Calculated properties

Pb4Zn4CoY2 (space group No. 25); PET-OMat-S (machine-learned potential); shear modulus (Hill average): 23.73 GPa; Young's modulus (Hill average): 62.60 GPa
lithium manganese dioxide (space group No. 2); PBEsol; volume: 9.0 Å³/atom [expt.: LiMnO2 (Pmmn): volume 9.23 Å³/atom (diffraction)]
LaPd2Ge2 (space group I4/mmm); PBE; density of states within about 0.2 eV of the Fermi level: 0.565 states/eV per atom
Cd4S3Te (space group No. 156), (0001) in-plane biaxial strain of -2.4%; PBEsol; lattice constant a: 4.133 Å; lattice constant c: 14.19 Å; density: 5.327 g/cm³; mean distance to the nearest neighbour: 2.543 Å; shortest distance from Cd to its first shell of neighbours: 2.495 Å; longest distance from Cd to its first shell of neighbours: 2.793 Å
NbSrAsS6 (space group No. 149); RPBE; calculated band gap: 0.00 eV
tungsten(IV) telluride, 2D slab; PBE; lattice constant a: 3.507 Å; lattice constant b: 6.319 Å; mean distance to the nearest neighbour: 2.769 Å; height between the outermost atoms: 4.217 Å
TiHf4B5 (space group No. 71); PBEsol; volume: 13.4 Å³/atom
NbTaN2 (space group No. 43); MACE-MPA-0 (machine-learned potential); transverse speed of sound in a polycrystal: 3.910 km/s; elastic Debye temperature: 586.4 K
Al3Zr10As3 (space group No. 189); PBEsol (remark: doubtful: it includes the strain energy of another functional's geometry); formation energy: -0.73 eV/atom
Janus PtSSe (space group P3m1); vdW-DF-cx; bulk modulus: 55 GPa
SnGeO4 (space group No. 14), biaxially strained by +1.6% in the (001) plane, cell otherwise fixed; HSE06@PBE; calculated smallest direct gap: 2.032 eV
CrTiC2 (space group No. 166); MACE-MPA-0 (machine-learned potential); formation energy: -0.47 eV/atom
SiCO4 (space group No. 20); LDA; hole mass (harmonic mean over directions): 1.968 m_e
diindium trioxide (space group No. 60); PBEsol; lattice constant a: 7.977 Å; lattice constant b: 5.528 Å; lattice constant c: 5.615 Å; density: 7.448 g/cm³; mean distance to the nearest neighbour: 2.146 Å [expt.: a = 7.929, b = 5.482, c = 5.59 Å (powder, on the paper's own axes); In2O3 (D5_3, Ia-3): density 7.179 g/cm³]
GeSn2ZnO4 (space group No. 129); r²SCAN+rVV10; hole mass (harmonic mean over directions): 1.031 m_e
NiO8Cl2, sheet, +1% biaxial strain in its plane; RPBE+U; magnetic moment: 0.18 μB/atom
rock-salt RbH (space group Fm-3m); HSE03; calculated smallest direct gap: 3.627 eV [expt.: optical gap 4.91 eV (at an unstated temperature, by optical transmission)]
Pm (space group Fm-3m); r2SCAN; volume: 34.5 Å³/atom
ZnGa6SiN8 (space group Pm); PBEsol+D3; calculated band gap: 1.63 eV
TiGeO4 (space group Cmmm), -1.6% biaxial strain in the (001) plane; PET-OMat-S+D3(BJ) (machine-learned potential); volume: 9.9 Å³/atom
vacancy-ordered double perovskite caesium hafnium chloride; PBEsol; volume: 30.8 Å³/atom
Mg3GeO4 (space group No. 12); rev-vdW-DF2; calculated smallest direct gap: 1.721 eV
WSeTe (space group No. 6); PBEsol (remark: doubtful: it includes the strain energy of another functional's geometry); formation energy: -0.25 eV/atom
tetragonal LiH2N; PBEsol; lattice constant a: 4.895 Å; lattice constant c: 10.22 Å; density: 1.246 g/cm³; mean distance to the nearest neighbour: 1.291 Å; shortest distance from N to its first shell of neighbours: 1.031 Å; longest distance from N to its first shell of neighbours: 1.033 Å [expt.: a = 5.016, c = 10.22 Å (tetragonal), density 1.178 g/cm³ (290.65 K)]
AlInPAs (space group No. 156), (0001) in-plane biaxial strain of +1%; LDA; volume: 24.2 Å³/atom
AgInO (space group No. 67), P = 15 GPa; PBEsol; volume: 15.1 Å³/atom
PdCuSn2 (space group Pnnm); WC; density of states within about 0.2 eV of the Fermi level: 0.354 states/eV per atom
iron(II) carbonate (space group No. 167), P = 5 GPa; PBE; calculated band gap: 0.00 eV
zirconium(IV) silicate (space group No. 115), cell parameters taken from ZrTiO4; LAK; hole mass (harmonic mean over directions): 0.820 m_e
alpha-diplatinum silicide; PBE; formation energy: -0.69 eV/atom [expt.: formation enthalpy -190 kJ/mol (298.15 K, calorimetry)]
WZrLi2O6 (space group No. 146), (0001) in-plane biaxial strain of -1.5%; vdW-DF-cx (remark: doubtful: the result may have an error that comes from the set-up or the analysis); electron effective mass: 1.15 m_e
lanthanum ditelluride (space group No. 129); LDA; density of states within about 0.4 eV of the Fermi level: 0.203 states/eV per atom